| crystal | symmetry | method | remark | maximum zone-center phonon frequency (no LO-TO splitting) [cm^-1] | experiment |
|---|---|---|---|---|---|
| LiScS2 | R-3m | r2SCAN | without LO-TO splitting | 372 | - |
| SrCaZr2O6 | Pmc21 | r2SCAN | without LO-TO splitting | 778 | - |
| CuC2N3 | Cmcm | r2SCAN+rVV10 | without LO-TO splitting | 2397 | highest zone-centre phonon = 2294 cm⁻¹ (powder, Raman and infrared spectroscopy) |
| LiYSe2 | R-3m | r2SCAN+rVV10 | without LO-TO splitting | 274 | - |
| NdTiNbO6 | Pna21 | r2SCAN | without LO-TO splitting | 857 | - |
| Ba2ZrSe4 | I4/mmm | r2SCAN+rVV10 | without LO-TO splitting | 249 | - |
| RbCdScTe3 | Cmcm | PBEsol | without LO-TO splitting | 219 | - |
| LiSnBr3 | R3c | PBEsol | without LO-TO splitting | 252 | - |
| PaPS | P21/c | r2SCAN+rVV10 | without LO-TO splitting | 351 | - |
| Cu2MgSiS4 | Pmn21 | r2SCAN | without LO-TO splitting | 515 | - |
| Cs2GeBrCl3 | Aem2 | r2SCAN+rVV10 | without LO-TO splitting | 245 | - |
| cubic perovskite CsZnF3 | - | r2SCAN | without LO-TO splitting | 297 | - |
| K2Sr(CO3)2 | R-3m | r2SCAN | without LO-TO splitting | 1427 | - |
| Be(CN)2 | P-43m | r2SCAN | without LO-TO splitting | 2310 | - |
| NaPO3 | P21 | r2SCAN+rVV10 | without LO-TO splitting | 1284 | - |
| Na3Cu3P2 | P-3m1 | r2SCAN+rVV10 | without LO-TO splitting | 402 | - |
| MgZn(SeCN)4 | P1 | r2SCAN | without LO-TO splitting | 2179 | - |
| BaNbO2N | P4mm | r2SCAN | without LO-TO splitting | 807 | - |
| KNbWO6 | Ima2 | HSE06 | without LO-TO splitting | 997 | - |
| Sr3WO6 | R-3 | r2SCAN | without LO-TO splitting | 809 | - |
| CdZn(SeCN)4 | I-4 | r2SCAN | without LO-TO splitting | 2215 | - |
| Zn2(NH2)Br3 | Pc | r2SCAN+rVV10 | without LO-TO splitting | 3486 | - |
| BiB2O4F | P32 | HSE06 | without LO-TO splitting | 1157 | - |
| ZrS3 | P21/m | r2SCAN+rVV10 | without LO-TO splitting | 537 | highest zone-centre phonon = 529 cm⁻¹ (298 K, Ag mode, Raman) |
| LiV2ReO9 | P2 | r2SCAN | without LO-TO splitting | 1051 | - |
| Ag2GaBSe4 | Pc | r2SCAN+rVV10 | without LO-TO splitting | 578 | - |
| ScTiTaO6 | P42nm | r2SCAN | without LO-TO splitting | 841 | - |
| Tl2Te3 | Pnma | r2SCAN | without LO-TO splitting | 148 | - |
| Lu2AsO4(N3) | P-1 | r2SCAN+rVV10 | without LO-TO splitting | 2239 | - |
| NaMoO3F | C2/m | HSE06 | without LO-TO splitting | 1049 | - |
| RbNaMo3O10 | Pnma | r2SCAN | without LO-TO splitting | 995 | - |
| RbTlTiO3 | Cmcm | r2SCAN | without LO-TO splitting | 818 | - |